DFT results

Measurements on Ni2SiO4 (Pnma) find an ordered moment of 2.03 μB (for Ni, 2 K, neutron powder diffraction). Calculations on Ni2SiO4 (Fd-3m) with r2SCAN meta-GGA yield a harmonic average of the effective mass of holes over crystal directions of 1.354 m_0 and a largest local magnetic moment (spin contribution) of 1.664 μ_B.
With HSE06 hybrid DFT, we obtain for Cd₃Zn₃Se₅Te (P3m1, trigonal) (ε_biax = +1.6% in the (0001) plane, all other strains zero) (remark: doubtful: two programs disagree under PBEsol) a harmonic average of the effective mass of holes over crystal directions of 0.341 m_0.
With TASK, we obtain for C₁₀H₈ (P2₁/c, monoclinic) (at p = 0.5 GPa) (remark: doubtful) a harmonic average of the effective mass of holes over crystal directions of 3.143 m_0.
Calculations on SiHF3 (P63) (at 8 GPa) with r2SCAN+D3(BJ) (remark: doubtful) yield a harmonic average of the effective mass of holes over crystal directions of 5.651 m_0.
With DFT (PBEsol), we obtain for ScAl₂CNO (R3̄m, rhombohedral) (remark: doubtful: the gap is so narrow that the bands may be inverted) a harmonic average of the effective mass of holes over crystal directions of 0.419 m_0.
Calculations on 2H-GaS with r2SCAN+D3(BJ) yield a harmonic average of the effective mass of holes over crystal directions of 0.478 m_0.
With r2SCAN+D3(BJ), we obtain for InGa₇Se₇S (P3m1, trigonal) (at p = 3 GPa) a harmonic average of the effective mass of holes over crystal directions of 0.281 m_0.
With DFT (PBEsol), we obtain for BaSrSn₂F₁₂ (R3̄m, rhombohedral) (remark: doubtful) a harmonic average of the effective mass of holes over crystal directions of 3.184 m_0.
When Bi2Se3 (R-3m) is measured, the hole mass is 0.12 m_e. With r2SCAN+D3(BJ), we obtain for Bi₂Se₃ (Pccn, orthorhombic) a harmonic average of the effective mass of holes over crystal directions of 0.421 m_0.
With r2SCAN meta-GGA, we obtain for In₂TiF₆ (C2/m, monoclinic) a harmonic average of the effective mass of holes over crystal directions of 0.694 m_0 and a median energy of optical excitations of 5.363 eV.
In the lab, PbS (Fm-3m) shows a hole mass of 0.1 m_e (approximate). Calculations on PbS (Cmcm) with rVV10 yield a harmonic average of the effective mass of holes over crystal directions of 0.215 m_0.
With r2SCAN meta-GGA, we obtain for MgPbSnS3 (P3m1) a harmonic average of the effective mass of holes over crystal directions of 0.236 m_0, a G_VRH of 32.96 GPa, an aggregate Young's modulus Y (VRH) of 84.49 GPa, an elastic stiffness constant C11 of 99.94 GPa and an elastic stiffness constant C12 of 43.03 GPa.
With DFT (PBEsol), we obtain for CdMnSe2 (Cm) (remark: doubtful) a harmonic average of the effective mass of holes over crystal directions of 0.400 m_0.
Calculations on Ba₂ZnTeO₆ (R3̄m, rhombohedral) with r2SCAN meta-GGA (remark: doubtful) yield a harmonic average of the effective mass of holes over crystal directions of 1.851 m_0.
With r2SCAN+rVV10, we obtain for HfZrSiO6 (I4mm) a harmonic average of the effective mass of holes over crystal directions of 1.019 m_0.
Calculations on Zr4Rh4SbAs3 (P-43m) (-0.75% uniaxial strain along [001]) with DFT (PBEsol) yield a harmonic average of the effective mass of holes over crystal directions of 0.394 m_0, an elastic strain energy of 0.513 meV per atom and a tension-positive uniaxial stress of -1.121 GPa.